Simulation summary

crystal	symmetry	theory	shear modulus [GPa]	Young's modulus [GPa]	measured
Pt9Si2As6	Fm-3m	r²SCAN+rVV10	24	69	-
Y7Cr8O24	Cm	r²SCAN	99	254	-
HfTaC2	R-3m	r²SCAN	220	529	HfTaC2 (alloy, Fm-3m): Young's modulus 549 GPa (95.7% dense)
Cs2C2O4	P21/c	r²SCAN+rVV10	11	28	-
UPt3	P63/mmc	PBEsol	56	154	-
Au2W2Ta3	I4/mmm	r²SCAN	72	196	-
Nb3Bi2S6	P63/mcm	r²SCAN	27	73	-
SrBa3Si2	P21/m	PBEsol	15	38	-
K2Br	P63/mmc	r²SCAN	3	8	-
Al3Ac3Lu2O12	Ia-3d	r²SCAN	74	189	-
ZrNa2O3	C2/c	r²SCAN	59	146	-
Ti2Sc2N3	R-3m	r²SCAN	129	319	-
Mn5Ga2B2	Cmce	r²SCAN	78	193	-
AlPt4Ti4Ge3	P-43m	r²SCAN	51	138	-
Sn2InCuPt2Hf3	Imm2	r²SCAN	71	182	-
Ba2IrPtSi2	P21	r²SCAN	26	70	-
GaBa3Sb3	Cmce	r²SCAN+rVV10	18	46	-
AuPdCs2I5	P4/mmm	r²SCAN	7	18	-
TlSnSbO6	P312	r²SCAN	59	155	-
Sn2Na3GeP3	Cm	r²SCAN+rVV10	17	44	-
CF	P-3m1	r²SCAN+rVV10	62	151	-
Ba5Nb16O25	I4/mmm	r²SCAN	105	265	-
Mo2Hf2SiO12	Pbcn	r²SCAN	31	75	-
Ac3Ba2AsS4	I4/mmm	r²SCAN	33	85	-
NH4C2HO4N6	P21/c	r²SCAN+rVV10	11	29	-
Sn7Cr2V7CsSb4	Cmmm	r²SCAN+rVV10	31	75	-
NaK2	P42/mnm	r²SCAN	2	5	-
PtCo2N	Cmcm	r²SCAN	81	213	-
Ta5Se2	I4/mmm	r²SCAN+rVV10	48	122	-
Ta2CCl	R-3m	r²SCAN	45	112	-
Ni7Al6Si2	R-3m	r²SCAN	68	180	-
Ti3As3Te	I-43m	PBEsol	45	115	-